When cubic CaTiO3 (space group Pm-3m) is calculated with hybrid DFT (HSE06), the theoretical band gap is 3.36 eV. Experiment gives CaTiO3 (Pnma) a band gap of 3.4 eV (ceramic, approximate). We ran DFT (PBE) on Li2Be2CTe (space group P4mm, #99) (pressurized to 10 GPa) and found that its density is 4.149 g/cm³ and its change in volume is -12.80 %. We ran DFT (r2SCAN) on Nb2CN (space group Imm2, #44) and found that its density of states within about 0.2 eV of the Fermi level is 0.517 states/eV per atom and its mean Fermi velocity is 3.455 10⁵ m/s. When the magnesium zinc oxide Mg2ZnO3 (space group Immm, #71) (biaxial ε∥ = +2%, (010) plane) is calculated with HSE06@PBE, the theoretical smallest direct gap is 4.656 eV. When MgZnGeSb2 (space group P-6m2) (at 0.5 GPa) is calculated with DFT (r2SCAN), the change in volume is -1.196 %. We ran DFT (PBE) on Zr4CN3 (space group Cmmm, #65) (biaxial ε∥ = +1.5%, (001) plane) and found that its lattice constant a is 6.643 Å, its lattice constant b is 9.387 Å, its lattice constant c is 3.242 Å, its density is 6.882 g/cm³, its mean distance to the nearest neighbour is 2.317 Å and its shortest distance from N to its first shell of neighbours is 2.321 Å. When ordered MgGe0.5Si0.5O3 (space group Cc, #9) (applied [100]–[010] shear of +1.5%) is calculated with PBE+D3(BJ), the hole mass (harmonic mean over directions) is 3.836 m_e. When CoAuAl3 (space group P3m1) is calculated with DFT (r2SCAN), the density of states within about 0.2 eV of the Fermi level is 0.216 states/eV per atom. When the hafnium niobium oxide HfNbO4 (space group R-3m, #166) (biaxial ε∥ = -1%, (0001) plane) is calculated with PET-OMat-S (machine-learned potential), the energy relative to the unstrained cell is 2.570 meV/atom and the mean in-plane stress, positive in tension is -3.828 GPa. When silicon dioxide (space group Fd-3m, #227) (biaxial ε∥ = +2%, (110) plane) is calculated with hybrid DFT (HSE06), the theoretical band gap is 6.89 eV. In experiments on unstrained SiO2 (amorphous, fused silica), the band gap is 9.0 eV (298 K). When C15 ZrV2 (space group Fd-3m) (-1.2% biaxial strain in the (001) plane) is calculated with DFT (r2SCAN), the volume is 16.4 Å³ per atom. When unstrained ZrV2 (Fd-3m) is measured, the volume is 17.01 Å³/atom (diffraction). We ran PET-OMAD-S (machine-learned potential) on fluorite MgF2 (space group Fm-3m) (-3% uniaxial strain along [110]) and found that its lowest optical phonon at the zone centre (negative if imaginary) is 205.9 cm⁻¹.